- In8Te4Se3S, sheet: PET-OMat-S (machine-learned potential) (remark: doubtful: the cell and its end members may not have kept one structure) mixing energy relative to isostructural In2TeSe and In2TeS sheets -0.447 meV per atom
- intermetallic YSc [P-6m2], neutral missing Sc atom, 36-atom simulation cell, -2.4% equibiaxial strain parallel to (0001): GGA-PBEsol density of electronic states g(E) within roughly 0.4 eV on either side of the Fermi level 1.685 states/eV per atom
- L12 AuPd3: SevenNet-l3i5 (machine-learned potential) compression modulus 157 GPa
- PtTe (platinum telluride) [R-3m], sheet, 4-layer slab: r2SCAN+D3(BJ) theoretical band gap Eg 0.00 eV [experiment: bulk PtTe (R-3m): band gap = 0 eV (a metal, no gap)]
- ordered Mg0.2Zn0.8O [I4/mmm], (110)-oriented surface, 4.3 Å slab: MACE-MPA-0+D3(BJ) (machine-learned potential) surface energy 1.04 J/m2
- GeSiCSn [P3m1]: GGA-PBE mean atomic volume 19.0 A^3/atom
- InTiF4 (indium titanium fluoride) [P-43m], Hg-for-In substitution, 1 in every 4 substituted: GGA-PBEsol cell length a 5.211 Å, relative change in volume per atom 7.618 %
- Ba2Pt3O8 (barium platinum oxide) [R-3m]: SevenNet-0 (machine-learned potential) GH 19.84 GPa, Young's modulus E in the Hill approximation 55.56 GPa, second-order elastic constant C11 144.7 GPa, second-order elastic constant C12 88.91 GPa, second-order elastic constant C13 71.00 GPa, second-order elastic constant C33 103.6 GPa
- Ca2CuGe (calcium copper germanide) [Amm2], Cd-for-Cu substitution, 16.7% Cd doping: GGA-PBEsol density of electronic states g(E) within roughly 0.4 eV on either side of the Fermi level 0.614 states/eV per atom
- Sc2LaS4I [P4/mmm]: r2SCAN+D3(BJ)-ATM theoretical largest gap near EF 0.981 eV, theoretical HOMO-LUMO gap 0.981 eV
- SnSiO4 [P-421m], (100) surface, 4.5 Å film: LAK ionization potential 8.40 eV
- Bi2Sb2Se3Te3 [Pm], sheet, 2 layers: PBE+D3(BJ) (remark: doubtful) ionization potential 5.39 eV
- TiCr3Fe4S8 (titanium chromium iron sulfide) [P-3m1]: GGA-PBE (remark: not the ground state; doubtful) mass density 4.836 g/cm3, mean nearest-neighbor separation 2.432 Å, cell length a 6.778 Å, lattice parameter c 5.900 Å, avg. distance from Ti to its 6 NNs 2.466 Å, avg. distance from Cr to its 6 NNs 2.423 Å
- Janus SnSSe [P3m1], sheet, 4 layers: PBE+D3 (remark: doubtful) EA 5.08 eV
- C49 hafnium disilicide [Cmcm], neutral H at an interstitial site, 30-atom simulation cell: GGA-PBEsol maximum change in position of a host atom 0.120 Å
- gamma-TiAl [P4/mmm], neutral Ti vacancy, 32-atom cell, Ti-rich: GGA-PBEsol (remark: doubtful: it includes the strain energy of another functional's geometry) defect formation enthalpy ΔHf 2.17 eV